LaLiOS in #129 was studied in HSE06, where its computed E_g (direct) equals 4.195 eV.
Within revTPSS, B₃InN₄ in #8 is found to have a computed E_g (direct) of 0.608 eV.
AlGaSnI6 in R3 was studied in r²SCAN50, where its computed E_g (direct) equals 5.063 eV.
AgBa₂N in #160 was studied in WC, where its computed E_g (direct) equals 0.707 eV.
Within r2SCAN, Li₂O₂Pd in #71 is found to have a computed E_g (direct) of 2.151 eV.
Experiment gives Mg3NSb (Pm-3m) a smallest direct gap of 1.3 eV (film, 295 K, optical absorption onset). Mg3NSb in Pm-3m was studied in GLLB-SC, where its computed E_g (direct) equals 2.198 eV.
CsLiMgO2 in C2/m was studied in GW (G0W0@HSE06), where its computed E_g (direct) equals 5.941 eV.
Na₂O₄SiSr in #121 was studied in MGGAC, where its computed E_g (direct) equals 5.493 eV.
Within optB86b-vdW, AsSbTe₃ in #8 is found to have a computed E_g (direct) of 0.397 eV.
Within DD-RSH-CAM, GaLa₃O₁₂Sc₄ in #2 is found to have a computed E_g (direct) of 5.981 eV.
Within HSE06+D3(BJ), BrOP in #129 is found to have a computed E_g (direct) of 2.122 eV and a harmonic mean of the directional hole effective masses of 0.485 m₀.
Within PBEsol, ordered CdS₀.₅Se₀.₅ in #122 is found to have a computed E_g (direct) of 0.718 eV.
AlF₆Sb in #12 was studied in HSE06, where its computed E_g (direct) equals 6.106 eV.
BaCa₂OP₂Sr in #107 (-1% axial strain in the [001] direction) was studied in TM, where its computed E_g (direct) equals 0.779 eV.
Experiment gives unstrained MoO4Zn (wolframite, P2/c) a band gap of 3.22 eV. MoO₄Zn in #13 (-1.5% axial strain in the [001] direction) was studied in HSE06, where its computed E_g (direct) equals 3.816 eV, its ΔE vs. the undeformed cell equals 1.320 meV per atom and its uniaxial stress (tension positive) equals -2.695 GPa.
Bi₂O₇Sn₂ in #12 (at 12 GPa) was studied in r²SCAN+D3(BJ), where its computed E_g (direct) equals 2.180 eV.
Within HSE06, AsTaO4 in I41/a is found to have a computed E_g (direct) of 3.596 eV.
Within HSE06, F₆IrNaTl₂ in #225 (in the K₂NaIrF₆ lattice) is found to have a computed E_g (direct) of 3.715 eV.
BiCaSe₃ in #12 was studied in WC, where its computed E_g (direct) equals 1.301 eV.
Within DD-RSH-CAM, IO₃Tl in #160 is found to have a computed E_g (direct) of 5.072 eV.
Within HSE06, HgGaAlS3Se in P1 (-3% biaxial strain in the (010) plane) is found to have a computed E_g (direct) of 2.502 eV.
SbSeO in I4/mmm was studied in HSE06, where its computed E_g (direct) equals 0.624 eV and its harmonic mean of the directional hole effective masses equals 0.515 m₀.
Within GW (G0W0@r²SCAN), SrC2 in P42/mnm is found to have a computed E_g (direct) of 4.889 eV.
Measurements on NbO4Sc (monoclinic wolframite-type, P2/c) find a band gap of 4.8 eV (powder, UV-vis diffuse reflectance). Within HISS, NbO₄Sc in #88 is found to have a computed E_g (direct) of 6.172 eV.
In experiments on Al2GaN3 (alloy, P63mc), the band gap is 4.87 eV (film, optical transmittance and reflectance). Al₂GaN₃ in #119 (-4.5% axial strain in the [001] direction) was studied in PBE0, where its computed E_g (direct) equals 5.309 eV.
F₈LaLi₅ in #119 was studied in PBEsol, where its computed E_g (direct) equals 6.993 eV.
Within HSE06, Cd₄HgTe₆Zn in #156 is found to have a computed E_g (direct) of 1.073 eV.
Within DD-r²SCANH, BiCl₆InK₂ in #146 (+1.12% shear deformation between [112̄0] and [0001]) is found to have a computed E_g (direct) of 4.158 eV.
Within LDA, ordered Sc₀.₅In₀.₅N in #129 (-1.5% (001) biaxial strain) is found to have a computed E_g (direct) of 0.455 eV.
Within HSE06, AsIn₅P₃Sb in #8 ((001) biaxial strain, ε_∥ = +2.25%, ε_⊥ = 0) is found to have a computed E_g (direct) of 0.385 eV.
CaS₃ in #41 (-2.25% (001) biaxial strain) was studied in PBE0, where its computed E_g (direct) equals 2.642 eV.
Within PBEsol, As₃CsMgZn₃ in #25 is found to have a computed E_g (direct) of 0.214 eV.